Computed values

GGA-PBEsol run on MoZn2Al [P4/mmm] finished: elastic constant C13 = 120.4 GPa, elastic constant C33 = 216.6 GPa, elastic constant C44 = 105.6 GPa, Poisson's ratio (Hill average) = 0.293, longitudinal speed of sound in a polycrystal = 5.768 km/s, transverse speed of sound in a polycrystal = 3.121 km/s
r²SCAN run on TiV [Pm-3m] (remark: not the ground state; doubtful) finished: volume = 15 Å³/atom
GGA-PBEsol run on BeCdGe2As4 [I-4] finished: hole mass (harmonic mean over directions) = 0.083 m_e, shear modulus (Hill average) = 38.41 GPa, Young's modulus (Hill average) = 96.80 GPa, elastic constant C11 = 102.1 GPa, elastic constant C12 = 49.46 GPa
SOGGA run on ordered Cd0.2Zn0.8Se0.8Te0.2 [R3m], +1.6% biaxial strain in the (11-20) plane finished: volume = 25 Å³/atom
TM run on cobalt mononitride [F-43m], -1.5% uniaxial strain along [110] finished: volume = 9 Å³/atom
GGA-PBEsol run on pyrochlore-type scandium pyrosilicate, -3% biaxial strain in the (111) plane finished: mean electronic relative permittivity = 4.423, long-wavelength refractive index (mean over directions) = 2.103, birefringence (extraordinary less ordinary index) = 0.010; vs experimental value: unstrained Sc2Si2O7 (C2/m): refractive index = 1.785 (at 589 nm, middle principal value)
GGA-PBEsol run on AgCuSc2S4 [I-42m] finished: density = 3.745 g/cm³, mean distance to the nearest neighbour = 2.349 Å, lattice constant a = 5.711 Å, lattice constant c = 10.59 Å, mean distance from the Sc site to its 4 nearest neighbours = 2.439 Å
r²SCAN run on V7Ir [I4/mmm] finished: formation energy = -0.3 eV/atom
r²SCAN run on Pb3ZnS2Se2 [R3m] finished: mean electron effective mass = 0.27 m_e
r2SCAN+D3(BJ) run on TiSSe [P3m1] finished: density = 4.307 g/cm³, mean distance to the nearest neighbour = 2.472 Å, lattice constant a = 3.465 Å, lattice constant c = 17.68 Å, mean distance from the Ti site to its 6 nearest neighbours = 2.481 Å
GGA-PBEsol run on CdZn2S3 [Cmc2_1] finished: lowest optical phonon at the zone centre (negative if imaginary) = 43.08 cm⁻¹, mean lattice thermal conductivity at 300 K = 10.91 W/(m K), mean lattice thermal conductivity at 300 K with a single isotope of each element = 11.49 W/(m K)
GGA-PBEsol run on Sc2Ni2Te [P-6m2], on the lattice of Y2Ni2Te finished: net magnetic moment = 0.0 μB/atom
r²SCAN run on Ag3VTe4 [P-43m], +2% biaxial strain in the (110) plane finished: volume = 34 Å³/atom
vdW-DF2 run on LaRuRhAs2 [I-4m2] finished: density of states within about 0.2 eV of the Fermi level = 0.642 states/eV per atom
r2SCANh run on Ga2PAs [P3m1], +1% biaxial strain in the (0001) plane finished: calculated band gap = 1.6 eV; vs experimental value: unstrained Ga2PAs (alloy, F-43m): band gap = 2.0 eV (300 K)
r2SCAN+D4 run on MgZn4Se5 [I-4m2], -4.5% biaxial strain in the (001) plane finished: lowest optical phonon at the zone centre (negative if imaginary) = 44.05 cm⁻¹, mean electronic relative permittivity = 5.934, long-wavelength refractive index (mean over directions) = 2.436, birefringence (extraordinary less ordinary index) = 0.041
EV93 run on CsKPdC2 [P3m1] finished: mean electronic relative permittivity = 4.713, long-wavelength refractive index (mean over directions) = 2.171
GGA-PBEsol run on zinc tin diarsenide [R3m] finished: formation energy = -0.1 eV/atom; vs experimental value: ZnSnAs2 (I-42d): formation enthalpy = -58.6 kJ/mol
rVV10 run on Fe3PdP [Pm-3m] finished: density of states within about 0.2 eV of the Fermi level = 1.226 states/eV per atom, spin polarisation near the Fermi level = -73.03 %, largest spin moment on one atom = 2.385 μB
GGA-PBEsol run on ZrAgZn [P-6m2] finished: mean Fermi velocity = 4.104 10⁵ m/s, Drude plasma energy (mean over directions) = 4.566 eV, Drude plasma energy (in the basal plane) = 2.757 eV, Drude plasma energy (along c) = 6.879 eV, resistivity times mean free path, ρλ (mean over directions) = 12.43 10⁻¹⁶ Ω m², resistivity times mean free path, ρλ (in the basal plane) = 28.33 10⁻¹⁶ Ω m²
r²SCAN run on V2Cr2Mo [Amm2] finished: density of states within about 0.4 eV of the Fermi level = 0.726 states/eV per atom, highest zone-centre vibration of the computed cell = 322.6 cm⁻¹, energy of mixing from V2Cr3 and V2Mo3 in the I4/mmm structure = 36.47 meV/atom
DFT-LDA run on BaCdOSe [P6_3mc], +1.5% biaxial strain in the (0001) plane, other dimensions held (remark: without LO-TO splitting) finished: highest zone-center phonon frequency = 509 cm-1
DD-r2SCANH run on K2AgSbO4 [I-4] finished: calculated band gap = 3.9 eV
PBEsol+D3 run on K2HOCl [P2_1/m], -1% uniaxial strain along [001] finished: volume = 20 Å³/atom